Calculated properties

1. AlHBrI (P-3m1): r2SCAN+D3(BJ) ρ_calc 4.836 g/cm^3, average nearest-neighbor distance ⟨dNN⟩ 2.428 Å, lattice parameter a 3.567 Å, cell length c 14.64 Å, mean distance d_avg of the 3 nearest atoms from the Al site 2.060 Å
2. trigonal Fr2KI3 (P-3m1, no. 164), ordered, space group P3m1, 17% unlike pairs: HSE06 hybrid DFT ρ_calc 4.227 g/cm^3, average nearest-neighbor distance ⟨dNN⟩ 3.822 Å, lattice parameter a 5.414 Å, cell length c 26.80 Å
3. orthorhombic Mg2AgBr5 (Cmcm, no. 63): HSE06 hybrid DFT ρ_calc 4.097 g/cm^3, average nearest-neighbor distance ⟨dNN⟩ 2.621 Å, lattice parameter a 5.166 Å, b-axis length 13.02 Å, cell length c 13.40 Å, average distance from the Br site to its first coordination shell 2.672 Å
4. monoclinic NaTlIn2Cl4 (P2/m, no. 10): DFT (PBEsol) ρ_calc 4.281 g/cm^3, average nearest-neighbor distance ⟨dNN⟩ 2.995 Å, lattice parameter a 7.527 Å, b-axis length 4.294 Å, cell length c 7.590 Å, conventional unit-cell parameter β 108.8 degrees
5. TiSTe (I212121): r2SCAN meta-GGA ρ_calc 3.591 g/cm^3, average nearest-neighbor distance ⟨dNN⟩ 2.389 Å, lattice parameter a 5.860 Å, b-axis length 6.121 Å, cell length c 10.70 Å, mean distance d_avg of the 2 nearest atoms from the Ti site 2.275 Å
6. orthorhombic FeCo3 (Pmmn, no. 59): DFT (PBEsol) (remark: doubtful: the run may have ended in a false, metastable or unconverged electronic or spin state) ρ_calc 9.415 g/cm^3, average nearest-neighbor distance ⟨dNN⟩ 2.422 Å, lattice parameter a 3.947 Å, b-axis length 4.884 Å, cell length c 8.512 Å, mean distance d_avg of the 12 nearest atoms from the Co site 2.439 Å
7. C6ClI2N3O6 (C2): rVV10 ρ_calc 2.513 g/cm^3, average nearest-neighbor distance ⟨dNN⟩ 1.416 Å, lattice parameter a 11.82 Å, b-axis length 9.422 Å, cell length c 5.945 Å, conventional unit-cell parameter β 94.79 degrees
8. α-elemental nitrogen (Pa-3, no. 205): HSE06+D3 ρ_calc 1.091 g/cm^3, average nearest-neighbor distance ⟨dNN⟩ 1.102 Å, shortest N–X distance (X in the first shell) 1.102 Å, d_max from N to its first coordination shell 1.102 Å [expt.: density = 1.026 g/cm³ (solid, solid at low temperature)]
9. tetragonal ordered Zn0.8Hg0.2O (I4/m, no. 87): DFT (PBEsol) ρ_calc 8.384 g/cm^3, average nearest-neighbor distance ⟨dNN⟩ 2.063 Å, lattice parameter a 7.029 Å, mean distance d_avg of the 6 nearest atoms from the Zn site 2.177 Å
10. cubic YNiSb (F-43m, no. 216): r2SCAN meta-GGA ρ_calc 7.045 g/cm^3, average nearest-neighbor distance ⟨dNN⟩ 2.742 Å, lattice parameter a 6.333 Å, mean distance d_avg of the 4 nearest atoms from the Y site 2.742 Å [expt.: a = 6.312 Å (diffraction)]
11. CuInSn (F-43m), +2% uniaxial strain along [100]: r2SCAN meta-GGA ρ_calc 7.651 g/cm^3, average nearest-neighbor distance ⟨dNN⟩ 2.739 Å, shortest Cu–X distance (X in the first shell) 2.738 Å, d_max from Cu to its first coordination shell 2.776 Å
12. SnTiSe4 (C2): r2SCAN+D3(BJ) ρ_calc 5.492 g/cm^3, average nearest-neighbor distance ⟨dNN⟩ 2.578 Å, lattice parameter a 12.87 Å, b-axis length 7.433 Å, cell length c 13.79 Å, conventional unit-cell parameter β 117.8 degrees
13. orthorhombic RuCo2CuRh2Al6 (Pmm2, no. 25): r2SCAN meta-GGA ρ_calc 7.158 g/cm^3, average nearest-neighbor distance ⟨dNN⟩ 2.503 Å, lattice parameter a 2.968 Å, b-axis length 5.862 Å, cell length c 8.668 Å, mean distance d_avg of the 14 nearest atoms from the Cu site 2.738 Å
14. CaMgS2 (Pmmn): r2SCAN meta-GGA ρ_calc 2.479 g/cm^3, average nearest-neighbor distance ⟨dNN⟩ 2.521 Å, lattice parameter a 3.848 Å, b-axis length 4.884 Å, cell length c 9.161 Å, mean distance d_avg of the 7 nearest atoms from the Ca site 3.031 Å
15. tetragonal Pt5AlGe (P4/mmm, no. 123): r2SCAN meta-GGA ρ_calc 16.41 g/cm^3, average nearest-neighbor distance ⟨dNN⟩ 2.593 Å, lattice parameter a 3.929 Å, cell length c 7.049 Å, mean distance d_avg of the 12 nearest atoms from the Al site 2.763 Å
16. cubic lithium persulfide (F-43m, no. 216): r2SCAN meta-GGA ρ_calc 1.613 g/cm^3, average nearest-neighbor distance ⟨dNN⟩ 2.354 Å, lattice parameter a 5.436 Å, closest interatomic contact involving lithium 2.354 Å
17. cubic Ni3Ag (Pm-3m, no. 221): r2SCAN meta-GGA ρ_calc 9.692 g/cm^3, average nearest-neighbor distance ⟨dNN⟩ 2.581 Å, lattice parameter a 3.651 Å, mean distance d_avg of the 12 nearest atoms from the Ni site 2.581 Å
18. orthorhombic Sn3S2Te (Immm, no. 71): r2SCAN meta-GGA ρ_calc 5.585 g/cm^3, average nearest-neighbor distance ⟨dNN⟩ 2.924 Å, lattice parameter a 4.234 Å, b-axis length 6.065 Å, cell length c 12.69 Å, mean distance d_avg of the 6 nearest atoms from the Sn site 3.009 Å
19. monoclinic Ba3Li3CdAu4 (Cm, no. 8): DFT (PBEsol) ρ_calc 7.949 g/cm^3, average nearest-neighbor distance ⟨dNN⟩ 2.942 Å, b-axis length 4.538 Å, cell length c 7.936 Å, conventional unit-cell parameter β 115.7 degrees, mean distance d_avg of the 10 nearest atoms from the Li site 3.136 Å
20. Cs2FeF5 (P4/mmm): HSE06 hybrid DFT ρ_calc 3.861 g/cm^3, average nearest-neighbor distance ⟨dNN⟩ 2.233 Å, lattice parameter a 6.662 Å, cell length c 4.037 Å, mean distance d_avg of the 10 nearest atoms from the Cs site 3.173 Å
21. tetragonal Ba6Bi3N2 (I4/mmm, no. 139): r2SCAN meta-GGA ρ_calc 5.914 g/cm^3, average nearest-neighbor distance ⟨dNN⟩ 2.911 Å, lattice parameter a 5.380 Å, cell length c 28.69 Å, mean distance d_avg of the 5 nearest atoms from the N site 2.714 Å
22. GeSn4S2Te3 (I4/mmm): r2SCAN meta-GGA ρ_calc 5.848 g/cm^3, average nearest-neighbor distance ⟨dNN⟩ 2.967 Å, lattice parameter a 4.303 Å, cell length c 30.50 Å, mean distance d_avg of the 6 nearest atoms from the Ge site 2.992 Å
23. InB3N2P2 (Pm): DFT (PBEsol) ρ_calc 3.353 g/cm^3, average nearest-neighbor distance ⟨dNN⟩ 1.697 Å, lattice parameter a 4.989 Å, b-axis length 2.612 Å, cell length c 9.020 Å, conventional unit-cell parameter β 91.50 degrees
24. NaZn4As3 (P4/mmm): HSE06 hybrid DFT ρ_calc 5.005 g/cm^3, average nearest-neighbor distance ⟨dNN⟩ 2.642 Å, lattice parameter a 4.119 Å, cell length c 9.958 Å, mean distance d_avg of the 20 nearest atoms from the Na site 3.776 Å